First-principles data

| compound | symmetry | case | theory | remark | calculated band gap [eV] | observed |
|---|---|---|---|---|---|---|
| C (carbon) | R-3, No. 148 | - | HSE06@PBE | - | 4.7 | C (phase not stated): band gap 5.48 eV (0 K, indirect) |
| Janus SnSSe | P3m1 | +1% biaxial strain in the (0001) plane | PBEsol+D3(BJ) | - | 0.4 | SnSSe (alloy, P-3m1): band gap 1.59 eV (nanostructure, diffuse reflectance) |
| dolomite-type BaB2TiO6 | R-3 | +3% uniaxial strain along [0001] | rev-vdW-DF2 | - | 2.7 | - |
| BiMnO₃ (bismuth manganite) | R3c, No. 161 | - | LDA | - | 0.0 | BiMnO3 (monoclinic distorted perovskite, C2/c): band gap 0.9 eV (powder, soft X-ray emission and absorption) |
| KBiTi₂O₆ | Fm-3m, No. 225 | at 8 GPa | HSE06+D3(BJ)-ATM | - | 3.0 | K0.5Bi0.5TiO3 (alloy, P4mm) at ambient pressure: optical gap 3.01 eV (ceramic, direct-gap Tauc plot, UV-visible Tauc plot) |
| CdZnGeO₄ | Imma, No. 74 | using the CdZnSnO₄ cell parameters | HSE06@PBE | - | 1.9 | - |
| chalcopyrite BeSiN2 | I-42d | +1.6% uniaxial strain along [001] | HSE06@PBE | - | 4.9 | - |
| ordered In₀.₅Ga₀.₅P | Pmn2₁, No. 31 | - | HSE06@PBE | - | 1.5 | In0.5Ga0.5P (alloy, F-43m): band gap 1.9 eV (298 K, direct, random alloy (disordered Ga/In)) |
| ordered GaSe₀.₅S₀.₅ | - | two-dimensional (2D) nanosheet, -2% equibiaxial in-plane strain | HSE03 | - | 2.8 | - |
| Mo₃Co | Pm-3n, No. 223 | using the Mo₃Ir cell parameters | PBEsol | - | 0.0 | - |
| MnBi (manganese bismuth) | P6₃/mmc, No. 194 | at 6 GPa | revTPSS | - | 0.0 | MnBi (low-temperature phase, NiAs type, P63/mmc) at ambient pressure: band gap 0 eV (metallic, no gap) |
| Mn6IrPtN2 | P4/mmm | - | LDA | doubtful | 0.0 | - |
| TiGeO₄ | P-42₁m, No. 113 | biaxially strained by -2.25% in the (001) plane | PBE0 | - | 4.0 | - |
| Ti₂TaMoSi₄ | Pmm2, No. 25 | biaxially strained by +1.5% in the (001) plane | r2SCAN | - | 0.0 | - |
| antifluorite K2ReCl6 | Fm-3m | - | PBEsol | - | 0.7 | - |
| Au5Ag2 | R-3m | +1.5% biaxial strain in the (0001) plane | PBE | - | 0.0 | - |
| TiMoN₂ | P3m1, No. 156 | - | LAK | - | 0.0 | - |
| Sc₄InGaN₆ | Cm, No. 8 | - | vdW-DF-cx | - | 1.0 | - |
| Zn₁₀SSe₈Te | Cm, No. 8 | biaxially strained by -1% in the (001) plane | PBE+D3(BJ) | - | 1.1 | - |
| GaS (gallium(II) sulfide) | - | two-dimensional (2D) nanosheet | PBE | - | 2.4 | - |
| La4N2O3 | Pnnm | - | HSE06@PBE | - | 2.9 | - |
| LiGeNO | Pca2₁, No. 29 | - | HSE06@PBE | - | 5.0 | - |
| CsCl-type ruthenium aluminide | - | ε_[110] = -2.4%, uniaxial | WC+SOC | - | 0.0 | unstrained RuAl (Pm-3m): band gap 0 eV (metallic, no gap) |
| Ag₃In₃Bi₂ | Pm, No. 6 | biaxially strained by -1% in the (001) plane | PBEsol | - | 0.0 | - |
| K2NiF4-type strontium orthostannate | I4/mmm, No. 139 | (001) plane strained biaxially by +1%, remaining dimensions unchanged | PBEsol | - | 2.6 | unstrained Sr2SnO4 (Cmce): optical gap 4.6 eV (roughly, at an unstated temperature, by optical absorption) |
| BaLa2Cu2O6 | I4/mmm | on the lattice of SrLa2Cu2O6 | PBE | - | 0.0 | - |
| Mo₄SSeTe₆ | Pm, No. 6 | ε_[010] = -0.75%, uniaxial | HSE06@PBE | - | 1.0 | - |
| PtSnS | P2₁3, No. 198 | - | HSE06@PBE | - | 1.1 | - |
| GaB5N4As2 | Amm2 | on the lattice of GaB5N4P2 | LDA | - | 0.0 | - |
| Ta₃SbO₁₀ | Pm, No. 6 | uniaxially strained by +1.6% along [100], zero transverse strain | PBEsol | - | 1.8 | - |
| Pb₂ZrSnO₆ | I4mm, No. 107 | biaxially strained by +1% in the (001) plane | LDA | - | 2.3 | - |
| YGaN₂ | I4₁/amd, No. 141 | using the YAlN₂ cell parameters | LDA | - | 1.5 | - |